First-principles data

* Cd$_{4}$ZnS$_{3}$Se$_{2}$ in Cm, monoclinic, (0 1 0) face, 6.2 Å thick: BEEF-vdW electron affinity 4.32 eV
* Ti$_{2}$TaC$_{2}$N in P$\bar{3}$m1, trigonal, (10$\bar{1}$0) face, 8.0 Å thick: N12 work function 3.77 eV
* Zr$_{3}$SiN in Cmcm, orthorhombic, (1 0 0) face, 3.4 Å thick: DFT-r2SCAN density of states within about 0.2 eV of the Fermi level 0.827 states/eV per atom
* intermetallic Mg$_{4}$La$_{2}$PtAg in Amm2, orthorhombic, (0 1 0) face, 4.4 Å thick: r2SCAN+SOC work function 3.11 eV
* PtPd2In in P4/mmm, Au substituting for Pd, 12.5% Au: DFT-r2SCAN density of states within about 0.4 eV of the Fermi level 0.638 states/eV per atom
* intermetallic Y$_{3}$Rh$_{2}$NiIn$_{3}$ in P$\bar{6}$2m, hexagonal, (10$\bar{1}$0) face, 19.3 Å thick: DFT-HSE06 density of states within about 0.2 eV of the Fermi level 0.492 states/eV per atom
* In$_{3}$Ga$_{3}$NP$_{4}$As in P1, triclinic: DFT-PBEsol energy of formation -0.24 eV per atom
* α-Ta2C in P-3m1: DFT-HSE06 volume 13.7 Å³ per atom [expt.: volume 13.77 Å³/atom (293 K, diffraction)]
* CdZn2Te3 in C2221, neutral Zn vacancy (site 2 of 2), 24-atom cell, from the pure elements: DFT-HSE06 (remark: doubtful: it includes the strain energy of another functional's geometry) defect formation energy 3.30 eV
* bismuth vanadium oxide (Bi$_{4}$V$_{2}$O$_{11}$) in P$\bar{1}$, triclinic, neutral point defect v$_{\mathrm{O}}$ (site 4 of 6), 34-atom cell, chemical potentials of the pure elements: DFT (LDA) (remark: doubtful: it includes the strain energy of another functional's geometry) defect formation energy 5.69 eV
* intermetallic Y$_{2}$Au$_{3}$Ga$_{4}$Al in C222, orthorhombic, point defect Hf$_{\mathrm{Y}}$, substituted fraction x = 1/6: r2SCAN+SOC (remark: doubtful: it includes the strain energy of another functional's geometry) substitution energy 1.96 eV
* calcium yttrium arsenide (CaY$_{2}$As$_{2}$) in P4/mbm, tetragonal: sX-LDA calculated band gap 0.00 eV
* intermetallic MgYAl in P31m, trigonal, point defect Sn$_{\mathrm{Al}}$ (next to 3 Mg and 6 Y), substituted fraction x = 1/9: DFT-HSE06 density of states within about 0.4 eV of the Fermi level 0.321 states/eV per atom
* CuAgIn$_{2}$Sb$_{2}$S$_{8}$ in Imm2, orthorhombic: DFT-PBEsol energy of formation -0.35 eV per atom
* Ba2Ir3AgSn4 in C222, Bi substituting for Sn (site 1 of 3), 1 in 12: DFT-PBEsol substitution energy 0.53 eV
* Y$_{8}$PSe$_{4}$S$_{3}$ in R$\bar{3}$m, rhombohedral, neutral point defect V$_{\mathrm{Se}}$ (site 2 of 2), supercell of 32 atoms: DFT-HSE06 density of states within about 0.4 eV of the Fermi level 0.322 states/eV per atom